Calculations on BaCu2SnSe4 [Ama2] (-2.4% biaxial strain in the (100) plane) with PET-OMAD-S (machine-learned potential) yield a cell volume per atom of 25.0 Å³ per atom. In experiments on unstrained BaCu2SnSe4 (Ama2), the volume is 26.37 Å³/atom (298 K, diffraction).

With SevenNet-0 (machine-learned potential), we obtain for WMo2N3 [C2/m] a minimum optical phonon frequency ω_min at the Γ point (imaginary modes negative) of 62.22 cm^-1.

With PBEsol, we obtain for a sheet of GeSe (+6% uniaxial strain along a shortest lattice vector, other dimensions held) an ionization potential of 4.77 eV.

With PET-OMat-S (machine-learned potential), we obtain for defect chalcopyrite zinc indium telluride a cell volume per atom of 35.3 Å³ per atom.

With vdW-DF-cx, we obtain for InGa2AlTe4 [P3m1] a cell volume per atom of 31.4 Å³ per atom.

Calculations on ordered W0.25Mo0.75Se2 [P-6m2] with rVV10 yield a ρ of 7.153 g cm⁻³, a mean distance to the closest neighbouring atom of 2.570 angstrom, a lattice parameter along the a axis of 3.355 angstrom, a unit-cell parameter c of 26.27 angstrom and an avg. NN distance at the Se site (3 neighbors) of 2.570 angstrom.

With PET-MAD-S 1.6 (machine-learned potential), we obtain for Ta3C2 [P6_3/mmc] a cell volume per atom of 13.3 Å³ per atom.

With PBE+D3(BJ), we obtain for HfSSe [P3m1] a ρ of 7.008 g cm⁻³, a mean distance to the closest neighbouring atom of 2.579 angstrom, a lattice parameter along the a axis of 3.657 angstrom, a unit-cell parameter c of 5.924 angstrom and an avg. NN distance at the Hf site (6 neighbors) of 2.601 angstrom.

Calculations on Hf2SnO6 [P-3m1] with GW (G0W0@PBE) yield a theoretical Eg^dir of 4.445 eV.

With r2SCAN, we obtain for AlBN2 [P3m1] (at a pressure of 20 GPa) a theoretical Eg^dir of 5.597 eV.

With PBE, we obtain for cubic zinc telluride a theoretical bandgap energy of 1.11 eV. When it is measured, the band gap is 2.26 eV (cubic, 300 K).

Calculations on Bi2Cd [I4_122] with PBEsol (remark: without LO-TO splitting) yield a highest Γ-point phonon frequency of 139 cm^-1.

Calculations on ordered TiSi0.5Ge0.5 [Pmma] (-1% (010) biaxial strain) with r2SCAN yield a cell volume per atom of 17.4 Å³ per atom.

Calculations on a nanosheet of magnesium diiodide with PBE yield a minimum optical phonon frequency ω_min at the Γ point (imaginary modes negative) of 60.90 cm^-1.

With PET-OMAD-S (machine-learned potential), we obtain for TiNb2N3 [P-3m1] a shear modulus (VRH average) of 135.6 GPa, an aggregate Young's modulus Y (VRH) of 351.7 GPa, a C11 of 457.2 GPa, a C12 of 157.2 GPa, a C13 of 240.1 GPa and a C33 of 409.6 GPa.

With PBE, we obtain for Al2GaNAs2 [P3m1] a bulk modulus B0 of 81 GPa.

With r2SCAN, we obtain for Sc2Cr2Fe2O9 [Pbam] a largest atomic spin magnetic moment of 4.030 μ_B.

Calculations on zinc-blende ZnS [F-43m] (+1% uniaxial strain along [111]) with PET-MAD-S 1.6 (machine-learned potential) (remark: without LO-TO splitting) yield a highest Γ-point phonon frequency of 275 cm^-1. When unstrained ZnS (F-43m) is measured, the highest zone-centre phonon is 278 cm⁻¹ (at 16 K, by Raman scattering).

With GW (G0W0@PBE), we obtain for Mg3S2Se [P-6m2] a theoretical Eg^dir of 3.226 eV.

With LDA, we obtain for cubic GeTiO3 a theoretical Eg^dir of 2.098 eV.

With r2SCAN, we obtain for ordered In0.75Al0.25N [R-3m] a bulk modulus B0 of 203 GPa.

With PBEsol, we obtain for hexagonal lanthanum(III) oxide (+3% (0001) biaxial strain) a lattice parameter along the a axis of 4.022 angstrom, a unit-cell parameter c of 5.797 angstrom, a ρ of 6.663 g cm⁻³, a mean distance to the closest neighbouring atom of 2.439 angstrom, a minimum first-shell distance around O of 2.370 angstrom and a longest O–neighbour distance in the first coordination sphere of 2.717 angstrom. In experiments on unstrained La2O3 (P-3m1), a = 3.93, c = 6.12 Å (powder X-ray diffraction) and the density is 6.51 g/cm³ (approximate).

With LDA, we obtain for TiGaO3 [R3c] a cell volume per atom of 9.9 Å³ per atom.

With rev-vdW-DF2, we obtain for HfZrWSe6 [P3m1] a cell volume per atom of 23.2 Å³ per atom.